Task: estimate the PET-OMat-S (machine-learned potential) result for Cd1 Mg2 S2 Te1 (Cmc21).
Answer: volume 27.1 A^3/atom

Task: estimate the DFT (PBEsol) result for As1 S3 Tl3 (R3m) (ε_biax = +1.6% in the (0001) plane) (remark: without LO-TO splitting).
Answer: ω_max(Γ) 342 cm^-1
When unstrained As1 S3 Tl3 (R3m) is measured, the highest zone-centre phonon is 357 cm⁻¹ (powder, 77 K, infrared absorption).

Q: What does hybrid DFT (HSE06) give for LuIrAl (P-62m) (remark: doubtful: it includes the strain energy of another functional's geometry)?
A: The ΔHf is -1.03 eV per atom.

Q: What does PBEsol+DMFT give for Co5 Ni1 Pd4 (P3m1)?
A: The largest screened d-shell local moment in the paramagnetic phase is 1.670 μB, the instantaneous d-shell moment (maximum over sites) is 1.926 μB and the quasi-particle mass in units of the bare band mass is 3.268.

Q: What does DFT (PBEsol) give for Fe1 Mn1 (R-3m) (remark: not the ground state; doubtful)?
A: The mean density of states in a window of roughly ±0.2 eV centred on EF is 1.638 states/eV per atom, the mean magnitude of the group velocity on the Fermi surface is 3.080 10⁵ m/s and the relative energy vs. the Pmma polymorph is 94.10 meV atom⁻¹.

Q: What does SevenNet-0 (machine-learned potential) give for Ag2CdGeS2Se2 (Fmm2) (remark: without LO-TO splitting)?
A: The ω_max(Γ) is 318 cm^-1.

Q: What does DFT (PBEsol) give for cristobalite-like GeSe2 (I-42d)?
A: The volume is 26.9 A^3/atom.

Task: estimate the optB88-vdW result for WMoIr2Ni4 (Amm2) (remark: doubtful: it includes the strain energy of another functional's geometry).
Answer: ΔHf -0.15 eV per atom

Q: What does hybrid DFT (HSE06) give for Cr2 Hf3 In3 (Immm) (AFM, alternating (001) planes)?
A: The magnetic moment per atom is 0.00 Bohr magnetons per atom.

Task: estimate the DFT (r2SCAN) result for Ni1 O9 Sb2 Sr3 (P-3m1).
Answer: volume 12.7 A^3/atom

Q: What does GFN1-xTB (tight binding) give for S2 W1 (P-6m2) (at a pressure of 1 GPa) (remark: doubtful: it relaxed to a cell whose proportions differ from the given one's by over 8%)?
A: The volume is 17.2 A^3/atom.
Experiment gives S2 W1 (R3m) at ambient pressure a volume of 17.74 Å³/atom (diffraction).

Task: estimate the DFT (r2SCAN) result for Co1 Ga1 Ir1 V1 (F-43m).
Answer: volume 13.1 A^3/atom